Te (P212121) / rev-vdW-DF2 / volume per atom: 34 Å3/atom [measured: Te (P3121): volume 34.00 Å³/atom (diffraction)]